DFT results

BaO4Se (space group F-43m), under 10 GPa; r2SCAN meta-GGA; volume: 16 Å³/atom; vs experiment: BaO4Se (Pnma) at ambient pressure: volume 15.65 Å³/atom (diffraction)
spinel N4Sn3 (space group Fd-3m), under 3 GPa; DFT-LDA; volume: 13 Å³/atom
FeO6RuSc2 (space group Pmm2); PET-OMat-S (machine-learned potential) (remark: doubtful: it relaxed to a cell whose proportions differ from the given one's by over 8%); volume: 14 Å³/atom
O6SnSr2Ti (space group P4/mmm); DFT (PBE); volume: 13 Å³/atom
GeH2 (space group P212121); r2SCAN+rVV10; volume: 12 Å³/atom
Co3NiSi8 (space group C2/m), -1% uniaxial deformation along [100]; PET-OMat-S (machine-learned potential); volume: 13 Å³/atom
ordered W0.5Mo0.5Te2 (space group P-6m2); PET-MAD-S 1.6+D3(BJ) (machine-learned potential); volume: 26 Å³/atom
Al8V4Y (space group I4/mmm); DFT (PBE); volume: 17 Å³/atom
Na6Sn2Zn (space group C2/m); DFT (PBE); volume: 29 Å³/atom; vs experiment: volume 28.26 Å³/atom (293 K, diffraction)
ordered Ge0.5Sn0.5BrI (space group R3m); rev-vdW-DF2; volume: 35 Å³/atom
α-AuTi3 (space group Pm-3m); r2SCAN meta-GGA; volume: 17 Å³/atom; vs experiment: volume 17.83 Å³/atom (diffraction)
IPPbSr (space group Pmm2); PET-OMAD-S+D3(BJ) (machine-learned potential); volume: 41 Å³/atom
ordered Hf0.75Ti0.25O2 (space group P-4m2), under 12 GPa; PET-OMat-S (machine-learned potential); volume: 10 Å³/atom
CHfNTi (space group P4/mmm), (001)-plane biaxial strain: +1.5%; r2SCAN meta-GGA; volume: 11 Å³/atom
RuTa (space group P4/mmm), (001)-plane biaxial strain: -2%; DFT (PBE); volume: 16 Å³/atom; vs experiment: unstrained RuTa (P4/mmm): volume 15.79 Å³/atom (diffraction)
thortveitite (O7Sc2Si2) (space group C2/m); PET-MAD-S 1.6 (machine-learned potential); volume: 12 Å³/atom; vs experiment: volume 11.47 Å³/atom (diffraction)
hexagonal K3Sb, under 1.5 GPa; r2SCAN meta-GGA; volume: 39 Å³/atom; vs experiment: K3Sb (P63/mmc) at ambient pressure: volume 42.02 Å³/atom (diffraction)
Zr4Nb2C3N3 (space group P-3m1), +3.6% uniaxial strain along [11-20]; DFT (PBEsol); volume: 12 Å³/atom
Hg6S2SeTe3 (space group P31m), (10-10)-plane biaxial strain: -0.75%; DFT (PBEsol); volume: 30 Å³/atom
EuLaO8P2 (space group I-4m2), (110)-plane biaxial strain: -1%; DFT (PBEsol); volume: 13 Å³/atom
bcc Nb, (001)-plane biaxial strain: +1%; SevenNet-l3i5 (machine-learned potential); volume: 18 Å³/atom; vs experiment: unstrained Nb (Im-3m): volume 18.56 Å³/atom (diffraction)
Sn2F3I (space group Cmcm), +1% uniaxial strain along [100]; DFT-LDA; volume: 21 Å³/atom; vs experiment: unstrained Sn2F3I (Cmcm): volume 22.97 Å³/atom (diffraction)
MoTi (space group Cmmm); r2SCAN meta-GGA; volume: 16 Å³/atom
YAH (AlO3Y); MACE-MPA-0 (machine-learned potential); volume: 12 Å³/atom; vs experiment: volume 12.34 Å³/atom (diffraction)